We ran PBE0@PBE on a 2D sheet of bismuth telluroiodide (BiTeI) (space group No. 186) (layer count 4) and found that its calculated E$_g$ is 1.58 eV. Experimentally, bulk BiTeI (P3m1) has a band gap of 0.38 eV.
We ran vdW-DF-C09 on a (11$\bar{2}$0)-oriented surface of nickeline (nickel arsenide) (5.4 Å thick) and found that its surface formation energy is 1.55 J/m^2.
When a (100) film of Fe4Ni (about 12 Å thick ({211} on the underlying cubic axes)) is calculated with DFT-PBEsol, the length of lattice vector a is 2.413 Å, the unit cell dimension b is 3.956 Å, the avg. NN distance r$_{NN}$ is 2.380 Å and the distance between the outermost atomic planes is 10.22 Å.
We ran DFT-PBE on Zn substituting for Al in InGaAl2Sb4 (space group P-4m2) (1 in 8) and found that its calculated largest gap near E$_F$ is 0.208 eV and its calculated highest occupied to lowest unoccupied eigenvalue gap is 0.000 eV.
When a (010)-oriented surface of MgCdZn$_2$O$_4$ (space group No. 38) (7.9 Å thick) is calculated with SevenNet-l3i5 (machine-learned potential), the surface formation energy is 2.10 J/m^2.
When Si2GeN4 (space group P1) is calculated with DFT (LDA), the average electron effective mass is 0.50 m_e.
We ran DFT (LDA) on copper at the silicon position (CuSi) (next to 3 Ni and 6 Pd) in PdNiSi (space group No. 157) (1/9 substitution) and found that its energy of substitution is 2.06 eV.
We ran PW91 on a (110)-oriented surface of B1 zirconium carbide (6.6 Å thick) and found that its work function is 3.03 eV. As measured, ZrC (Fm-3m) has a work function of 3.5 eV.
We ran SCAN on TiInO$_3$ (space group No. 161) (remark: doubtful: it includes the strain energy of another functional's geometry) and found that its ΔH$_{mix}$ relative to In$_2$O$_3$ (R$\bar{3}$c) and Ti$_2$O$_3$ (R$\bar{3}$c) is 105.6 meV/atom.
We ran PBE+D3(BJ) on the (001) surface of alpha-cristobalite GeO2 (space group P41212) (11.0 Å film) and found that its surface formation energy is 1.58 J/m^2.
We ran HSE06@PBE on a (11$\bar{2}$0)-oriented surface of CdHgZn$_2$S$_4$ (space group No. 156) (9.8 Å thick) and found that its E$_{vac}$ − E$_{CBM}$ is 3.90 eV.
When a (100)-oriented surface of In$_2$AlSb$_3$ (space group No. 119) (6.9 Å thick) is calculated with DFT-r2SCAN, the avg. NN distance r$_{NN}$ is 2.761 Å, the distance between the top and bottom atomic planes of the slab is 5.199 Å and the shortest interatomic distance is 2.666 Å.
When a substitutional gold atom (AuPd) in palladium (Pd) (1/27 substitution) is calculated with PET-OMat-S (machine-learned potential), the energy of substitution is -0.13 eV.
We ran DFT-PBE on a neutral cesium-site vacancy (VCs) (site 2 of 2) in Cs$_2$Rb$_2$Cl$_3$Br (space group No. 25) (+0.8% biaxial strain in the (100) plane ({110} in the parent tetragonal cell), 32-atom supercell) and found that its average displacement of first-nearest-neighbor atoms away from the defect site is -0.047 Å and its max. displacement of host atoms is 0.443 Å.
We ran DFT-PBEsol on a (010)-oriented surface of In$_2$GaAlAs$_3$P (space group No. 8) (8.2 Å thick) and found that its E$_{vac}$ − E$_{CBM}$ is 4.05 eV.
When a (111)-oriented surface of fcc ruthenium (4.4 Å thick) is calculated with EAM (force field), the surface formation energy is 2.66 J/m^2.
When neutral interstitial copper (Cu$_{\mathrm{i}}$) in ordered GaAs$_{0.5}$Sb$_{0.5}$ (space group No. 156) (36 atoms per supercell) is calculated with DFT-r2SCAN, the DOS within ~0.4 eV of E$_F$ is 0.160 states/eV per atom.
When AlIn$_3$GaP$_3$As$_2$ (space group No. 6) is calculated with DFT-PBEsol, the ρ is 4.679 g/cm3, the avg. NN distance r$_{NN}$ is 2.472 Å, the length of lattice vector a is 7.073 Å, the unit cell dimension b is 4.101 Å, the unit-cell edge length c is 16.90 Å and the conventional-cell β is 97.92 °.
When Ba$_2$Sr$_2$Hf$_3$ZrO$_{12}$ (space group No. 2) is calculated with DFT-HSE06, the calculated E$_g$ is 5.23 eV.
When silicon at the arsenic position (SiAs) (site 5 of 5) in Ga$_2$Al$_4$PAs$_5$ (space group No. 156) (1/15 substitution) is calculated with DFT-r2SCAN, the calculated largest gap near E$_F$ is 1.163 eV and the calculated highest occupied to lowest unoccupied eigenvalue gap is 0.000 eV.
When Mo$_4$S$_3$Se$_3$Te$_2$ (space group No. 6) is calculated with DFT-HSE06, the calculated largest gap near E$_F$ is 1.028 eV and the calculated highest occupied to lowest unoccupied eigenvalue gap is 1.028 eV.
When a 2D sheet of ordered W$_{0.5}$Mo$_{0.5}$O$_3$ (space group No. 6) (layer count 2) is calculated with DFT-PBEsol (remark: doubtful), the E$_{vac}$ − E$_{CBM}$ is 7.01 eV.
We ran DFT-PBEsol on a (001)-oriented surface of PtSn4-type IrSn$_4$ (9.5 Å thick) (remark: doubtful) and found that its DOS within ~0.2 eV of E$_F$ is 0.666 states/eV per atom.
We ran PET-MAD-S 1.6 (machine-learned potential) on ordered PbTe$_{0.75}$Se$_{0.25}$ (space group No. 221) and found that its ΔH$_f$ is -0.54 eV per atom.